HSE06 run on BaSiN2 (space group Cmce) finished: volume = 15.2 Å³ per atom; vs measured: volume 15.09 Å³/atom (150 K, diffraction)
HSE06+D3 run on Cd2ZnTe2Se (space group Cmc2_1, orthorhombic) finished: volume = 29.3 Å³ per atom
r²SCAN+rVV10 run on Ac3AlSe6 (space group Cmc21) finished: volume = 31.7 Å³ per atom
r²SCAN run on cadmium tin nitride (CdSnN2) (space group Pmc2_1, orthorhombic) finished: volume = 15.6 Å³ per atom